Crystal	Symmetry	Case	Functional	Average volume per atom [A^3/atom]	expt.
Rb2KFeF5	Pccn	-	r2SCAN+U	19.4	-
alpha-lithium metaborate	-	treated as non-magnetic	r2SCAN+rVV10	8.9	LiBO2 (P21/c): volume 9.26 Å³/atom (diffraction)